{"formula": "orthorhombic strontium tin sulfide (Sr2SnS4)", "sg": "Ama2", "case": "ε_[100] = +1%, uniaxial", "xc": "r²SCAN", "calculated band gap [eV]": 3.06}
{"formula": "monoclinic ordered Zr0.5Ti0.5Ni", "sg": "Pm", "xc": "LDA", "remark": "doubtful: it includes the strain energy of another functional's geometry", "formation energy [eV per atom]": -0.43}
{"formula": "tetragonal intermetallic Ni9GaAl2", "sg": "P4/mmm", "xc": "LDA", "remark": "doubtful", "density of states within about 0.4 eV of the Fermi level [states/eV per atom]": 0.897, "spin polarisation near the Fermi level [%]": -11.57}
{"formula": "rhombohedral SbFeO3", "sg": "R3c", "case": "FM state", "xc": "LAK", "net magnetic moment [μB per atom]": 1.00}
{"formula": "scheelite lanthanum orthoniobate", "experimental value": "LaNbO4 (C2/c): volume 13.95 Å³/atom (diffraction)", "xc": "SevenNet-l3i5 (machine-learned potential)", "volume [Å³ per atom]": 14.5}
{"formula": "tetragonal strontium hafnium ruthenium oxide (Sr2HfRuO6)", "sg": "P4/mcc", "case": "-1.2% (001) biaxial strain", "xc": "PBE", "remark": "doubtful", "density of states within about 0.4 eV of the Fermi level [states/eV per atom]": 0.271, "spin polarisation near the Fermi level [%]": -52.77, "largest spin moment on one atom [μB]": 1.395, "energy relative to the unstrained cell [meV/atom]": 4.147}
{"formula": "monoclinic hafnium molybdenum telluride (HfMoTe4)", "sg": "Pm", "xc": "SevenNet-l3i5 (machine-learned potential)", "remark": "doubtful: it includes the strain energy of another functional's geometry", "formation energy [eV per atom]": -0.50}
{"formula": "orthorhombic GaSb3SeTe5", "sg": "Imm2", "xc": "PBEsol", "volume [Å³ per atom]": 28.7}